DFT results

Q: What does LDA give for cesium copper sulfide (CsCuS) (P6<sub>3</sub>/mmc) (remark: doubtful: it includes the strain energy of another functional's geometry)?
A: The enthalpy of formation is -0.76 eV atom⁻¹.

Task: estimate the vdW-DF2 result for intermetallic YRuZn (P-6m2).
Answer: enthalpy of formation -0.45 eV atom⁻¹

Q: What does r²SCAN give for In<sub>2</sub>BAlAs<sub>4</sub> (R3m)?
A: The electronic DOS in a window of about ±0.2 eV centered on the Fermi energy is 0.035 states/eV per atom.

Q: What does EV93 give for SbScF<sub>6</sub> (R-3)?
A: The CBM effective mass is 1.22 mₑ.

Task: estimate the HSE result for zinc diphosphide (I4<sub>1</sub>22) (constrained to the CdP<sub>2</sub> lattice).
Answer: calculated min. direct gap 1.941 eV
As measured, unstrained ZnP2 (P41212) has a smallest direct gap of 2.46 eV (optical spectra).

Q: What does GGA-PBEsol give for β-lead(IV) oxide (P4<sub>2</sub>/mnm) ((110) biaxial strain, ε = +1%) (remark: without LO-TO splitting)?
A: The highest-frequency Γ mode without LO–TO splitting is 599 cm⁻¹.
As measured, unstrained PbO2 (P42/mnm) has a highest zone-centre phonon of 653 cm⁻¹ (Raman).

Task: estimate the sX-LDA result for NaKPdC2 (P3m1).
Answer: lowest optical-branch frequency at the BZ center (negative for an imaginary mode) 68.47 cm⁻¹

Q: What does r2SCAN+D3(BJ) give for LiBa<sub>2</sub>NS (P4/mmm)?
A: The reflectance (589 nm) is 18.15 %, the real part of the complex refractive index at 589 nm is 2.435, the imaginary refractive index (589 nm) is 0.318, the real part of the complex refractive index at 193 nm is 2.176 and the imaginary refractive index (193 nm) is 1.393.

Q: What does HSE give for intermetallic LiHfPtAl (F-43m)?
A: The calculated min. direct gap is 2.590 eV, the reciprocal of the direction-averaged inverse hole effective mass is 0.663 mₑ, the G<sub>Hill</sub> is 91.25 GPa, the modulus of elasticity (Hill average) is 227.6 GPa, the elastic tensor component C<sub>11</sub> is 229.6 GPa and the elastic tensor component C<sub>12</sub> is 110.1 GPa.

Task: estimate the r²SCAN result for Hf2GaN (R-3m).
Answer: calculated density 11.91 g/cm^3, nearest-neighbor distance averaged over all atoms 2.398 Å, a-axis length 3.203 Å, length of lattice vector c 20.75 Å and mean Hf-site bond distance (CN = 3) 2.241 Å

Q: What does rev-vdW-DF2+SOC give for manganese platinum nickel nitride (MnPtNi<sub>2</sub>N) (P4/mmm)?
A: The electronic DOS in a window of about ±0.4 eV centered on the Fermi energy is 0.969 states/eV per atom, the maximum atom-resolved spin moment is 2.879 μB and the maximum on-site orbital magnetic moment (absolute value) is 0.049 μB.

Q: What does r2SCAN+D3(BJ) give for vanadium ditelluride (P-3m1) (strained +1.2% in shear between [1-100] and [0001]) (remark: doubtful: the cells may be in different spin or electronic states, so their differences needn't come from the stated change)?
A: The lowest optical-branch frequency at the BZ center (negative for an imaginary mode) is 79.01 cm⁻¹.